We ran r²SCAN on LiGaMo2O8 (P-1) (-2.4% biaxial strain in the (010) plane) (remark: without LO-TO splitting) and found that its top optical phonon is 1000 cm-1.
We ran PET-MAD-S 1.6 (machine-learned potential) on NiAs-type MoN (P63/mmc) and found that its elastic constant C44 is 129.7 GPa.
Experiment gives InSb (F-43m) a shear modulus of 22.1 GPa (isotropic average of measured elastic constants), a Young's modulus of 61.9 GPa (zincblende, isotropic polycrystal average), a C11 of 67 GPa (zincblende, single crystal, 298 K, adiabatic), a C12 of 36.45 GPa (single crystal, 300 K), a C44 of 30.2 GPa (cubic ZnS structure) and a Poisson's ratio of 0.298 (isotropic average of measured elastic constants). We ran GGA-PBE on zinc-blende indium antimonide (#216) (remark: doubtful) and found that its shear modulus (Hill average) is 18.49 GPa, its Young's modulus (Hill average) is 47.47 GPa, its elastic constant C11 is 53.20 GPa, its elastic constant C12 is 28.36 GPa, its elastic constant C44 is 24.14 GPa and its Poisson's ratio (Hill average) is 0.284.
When Mg3Cd3S4Se2 (#8) (shear strain of +1.12% between the [010] and [001] directions) is calculated with AM05 (remark: doubtful), the mean electron mass is 0.26 m_e.
We ran MACE-MPA-0 (machine-learned potential) on BaAl2NbO6 (R32) and found that its lowest optical phonon at the zone centre (negative if imaginary) is -287.4 cm⁻¹.
We ran GGA-PBEsol on a sheet of HfS2 and found that its electron affinity is 5.2 eV.
When HfSi3O8 (#3) is calculated with GGA-PBE (remark: doubtful), the hole mass (harmonic mean over directions) is 1.981 m_e.
When ScGaO3 (#155) (at the lattice parameters of ScAlO3) is calculated with HSE, the calculated band gap is 5.9 eV.
We ran GFN1-xTB (tight binding) on Pb4SnSe5 (#139) ((001)-plane biaxial strain: +1%) and found that its volume is 26 Å³/atom.
When PbAl2TiO6 (#123) is calculated with GGA-PBE (remark: without LO-TO splitting), the top optical phonon is 861 cm-1.
We ran SevenNet-l3i5 (machine-learned potential) on Hg4ZnSeTe4 (#82) (remark: without LO-TO splitting) and found that its top optical phonon is 162 cm-1.
When MgCdZn2S4 (#156) is calculated with HSE06@PBE, the calculated band gap is 2.6 eV.
We ran Stillinger-Weber (force field) on Zn4S2SeTe (#156) (P3m1 ordered phase, 10% dissimilar pairs) and found that its energy relative to the P3m1 order with 20% unlike pairs is -0.156 meV/atom.
When Y2ScInN4 (#160) ((0001)-plane biaxial strain: -3%) is calculated with GGA-PBEsol, the hole mass (harmonic mean over directions) is 0.415 m_e, the energy relative to the unstrained cell is 31.52 meV/atom and the mean in-plane stress, positive in tension is -13.31 GPa.
When WMo3S8 (#25) ((010)-plane biaxial strain: -3%) is calculated with PBE+D3(BJ), the lattice constant a is 3.055 Å, the lattice constant b is 12.21 Å, the lattice constant c is 5.292 Å, the density is 6.123 g/cm³, the mean distance to the nearest neighbour is 2.382 Å and the shortest distance from W to its first shell of neighbours is 2.383 Å.
We ran PBEsol+U on BST50 (BaSrTi2O6) (#99) (remark: doubtful) and found that its hole mass (harmonic mean over directions) is 1.196 m_e.
We ran GGA-PBE on Ga3AlP4 (#160) ((0001)-plane biaxial strain: +1.2%) and found that its hole mass (harmonic mean over directions) is 0.254 m_e, its energy relative to the unstrained cell is 3.177 meV/atom and its mean in-plane stress, positive in tension is 2.114 GPa.
When L12-ordered FeAu3 is calculated with GGA-PBEsol (remark: not the ground state; without LO-TO splitting), the top optical phonon is 166 cm-1.
We ran GLLB-SC on K4CdP2 (#166) (at the lattice parameters of K4ZnP2) and found that its calculated band gap is 2.9 eV.
In the lab, unstrained HfSe2 (1T octahedral layered, P-3m1) shows a band gap of 1.13 eV. When hafnium diselenide (HfSe2) (#14) (+2% biaxial strain in (100), no Poisson relaxation) is calculated with HSE06@PBE, the calculated band gap is 1.4 eV.
We ran LDA on Mg2ZrTiO6 (Pmm2) and found that its mean electron mass is 0.49 m_e.
As measured, InTe (I4/mcm) has a bulk modulus of 28.7 GPa (high-pressure diffraction). When indium monotelluride (InTe) (#160) is calculated with PBE+D3(BJ), the bulk modulus is 24 GPa.
When unstrained PbTiO3 (P4mm) is measured, the volume is 12.63 Å³/atom (diffraction). We ran r²SCAN on tetragonal PbTiO3 (P4mm) (-2% biaxial strain in the (001) plane) and found that its volume is 13 Å³/atom.
When Tl2Y2S3O (#6) (+2% biaxial strain in (001), no Poisson relaxation) is calculated with HSE06@PBE, the calculated band gap is 2.0 eV.